Q: What does PET-OMAD-S (machine-learned potential) give for AuCu3-type YSn3?
A: The V/N is 25.1 Å³/atom.

Q: What does r2SCAN meta-GGA give for cubic BaF2 (under 8 GPa pressure)?
A: The V/N is 17.9 Å³/atom.
When BaF2 (Fm-3m) at ambient pressure is measured, the volume is 19.86 Å³/atom (diffraction).

Task: estimate the CHGNet 0.3.0 (machine-learned potential) result for B3 BeTe.
Answer: V/N 22.5 Å³/atom

Task: estimate the DFT-LDA result for InGa3Sb4 in P-4m2.
Answer: V/N 29.0 Å³/atom

Q: What does DFT-LDA give for ZrSiC2 in R3m (under 20 GPa pressure)?
A: The V/N is 11.7 Å³/atom.

Q: What does DFT (PBEsol) give for CdS in Cmc21?
A: The V/N is 24.8 Å³/atom.
In the lab, CdS (F-43m) shows a volume of 24.81 Å³/atom (diffraction).

Task: estimate the DFT-LDA result for LiGaGe in F-43m.
Answer: V/N 17.1 Å³/atom
When LiGaGe (P63mc) is measured, the volume is 17.07 Å³/atom (diffraction).

Task: estimate the DFT (PBEsol) result for ScGaAl2N4 in P4mm.
Answer: V/N 9.4 Å³/atom

Q: What does revPBE+D3(BJ) give for Zn4Se3O in P-43m?
A: The V/N is 19.4 Å³/atom.

Q: What does DFT (PBEsol) give for ordered Sc0.5In0.5N in P4/mmm (under 12 GPa pressure)?
A: The V/N is 11.3 Å³/atom.

Task: estimate the DFT-LDA result for InP.
Answer: V/N 24.6 Å³/atom
Experimentally, it has a volume of 25.41 Å³/atom (diffraction).

Task: estimate the DFT (PBEsol) result for cubic perovskite KTaO3.
Answer: V/N 12.7 Å³/atom
In the lab, KTaO3 (Pm-3m) shows a volume of 12.69 Å³/atom (298 K, diffraction).

Task: estimate the EAM (force field) result for hcp Re in P63/mmc (biaxial ε∥ = +1.2%, (0001) plane).
Answer: V/N 14.9 Å³/atom
Experimentally, unstrained Re (P63/mmc) has a volume of 14.71 Å³/atom (diffraction).

Task: estimate the PET-OMAD-S (machine-learned potential) result for HfTiCN in P3m1.
Answer: V/N 11.1 Å³/atom

Q: What does DFT (PBE) give for rock-salt BaS in Fm-3m (biaxial ε∥ = +0.75%, (111) plane)?
A: The V/N is 34.4 Å³/atom.
When unstrained BaS (Fm-3m) is measured, the volume is 32.58 Å³/atom (diffraction).

Q: What does DFT (PBEsol) give for SnSi3 in P3m1?
A: The V/N is 23.3 Å³/atom.